Calculated properties

Compound	Space group	Case	observed	Theory	Remark	Result
Zr2Pt7	C2/m	-	-	MACE-MPA-0 (machine-learned potential)	-	E_form -0.74 eV/atom
Fe3Pd2Ni	C2/m	under 9 GPa pressure	-	HSE12s	-	mean density of states in a window of roughly ±0.2 eV centred on EF 0.350 states/eV per atom; degree of spin polarisation around EF -46.09 %; largest local spin magnetic moment μ_spin 3.446 μB
tantalum digermanide	Pnma	-	TaGe2 (P6222): volume = 15.79 Å³/atom (diffraction)	PET-MAD-S 1.6 (machine-learned potential)	-	mean atomic volume 16.7 Å³ per atom
Ca2Hf2ZrO8	C2/m	-	-	MACE-MPA-0 (machine-learned potential)	-	bulk modulus K 114 GPa
NiCo2	Fd-3m	-	-	MACE-MPA-0 (machine-learned potential)	without LO-TO splitting	highest phonon wavenumber at q = 0 (without LO–TO splitting) 414 cm⁻¹
LiHfCoGe	F-43m	-	-	TASK	-	hole conductivity effective mass (directional harmonic mean) 1.100 m0
ordered Sn1.5Ge0.5N	P63/mmc	-	-	HSE06	-	mean density of states in a window of roughly ±0.4 eV centred on EF 0.298 states/eV per atom
RbBrCl2	R-3m	under biaxial strain of -2% in the (0001) plane	-	r²SCAN	-	mean atomic volume 29.5 Å³ per atom
MgNi8	I4/mmm	-	-	MACE-MPA-0 (machine-learned potential)	without LO-TO splitting	highest phonon wavenumber at q = 0 (without LO–TO splitting) 316 cm⁻¹
ordered Hg0.75Zn0.25S0.5Te0.5	P3m1	under biaxial strain of +1.2% in the (0001) plane	-	OFR2	-	E_strained − E_unstrained 1.978 meV per atom; mean in-plane stress σ∥ (positive = tensile) 0.976 GPa
ordered Sc0.5In0.5N	P3m1	uniaxial strain ε = -3.6% along [0001]	-	PBEsol	-	mean atomic volume 14.3 Å³ per atom
RuIr2Si2	P-3m1	-	-	r²SCAN	-	mean density of states in a window of roughly ±0.2 eV centred on EF 0.509 states/eV per atom; isotropic shear modulus μ (Hill approximation) 108.1 GPa; Hill-averaged Young's modulus 283.9 GPa; second-order elastic constant C11 418.0 GPa; second-order elastic constant C12 183.5 GPa; second-order elastic constant C13 198.1 GPa
LaCrO3	R-3c	+3% biaxial strain in the (10-10) plane	-	PBEsol	-	net spin moment 0.00 μ_B/atom
MnFeZn2	I4/mmm	under 3 GPa pressure	-	HSE06	-	mean atomic volume 14.0 Å³ per atom
MgK2SiSe4	I-42m	-	-	mBEEF	-	E_form -1.02 eV/atom
ordered Ba0.5Sr0.5Sn2O3	Amm2	-	-	PBEsol	-	electron effective mass 0.17 m0
SnPt3S8	P-3m1	lattice parameters set to SnPt3Se8 values	-	rev-vdW-DF2	-	calculated VBM–CBM gap 0.19 eV
B2 RhTi	-	-	a = 3.126 Å (CsCl type, 1273 K, X-ray diffraction); RhTi (phase not stated): density = 8.31 g/cm³	r²SCAN	-	ρ_calc 8.448 g/cm^3; mean nearest-neighbour (NN) spacing 2.680 angstrom; a 3.095 angstrom; ⟨d⟩ from the Ti site to its 8 NNs 2.680 angstrom
SnPbCd2Br4I4	P-1	+1.5% biaxial strain in the (100) plane	-	r2SCAN+rVV10+SOC	-	calculated lowest direct bandgap 2.422 eV
RuNiCo4	C2/m	-	-	r²SCAN	-	mean density of states in a window of roughly ±0.2 eV centred on EF 0.978 states/eV per atom; degree of spin polarisation around EF -55.99 %; largest local spin magnetic moment μ_spin 2.056 μB
TiNbSb	P4/nmm	-	-	vdW-DF3-opt1	doubtful: it includes the strain energy of another functional's geometry	relative energy E_rel (reference: I4mm structure) 13.23 meV per atom
La2Mn3ZnGe4	P-4m2	-	-	PBEsol	-	net spin moment 0.73 μ_B/atom
CaAuGa6	P4/mmm	under biaxial strain of -3% in the (001) plane	-	r²SCAN	doubtful: the k-mesh, or the interpolation on it, may be too coarse	mean density of states in a window of roughly ±0.2 eV centred on EF 0.235 states/eV per atom
BaZn2Si	Cmcm	-	-	PET-OMat-S (machine-learned potential)	-	mean atomic volume 23.6 Å³ per atom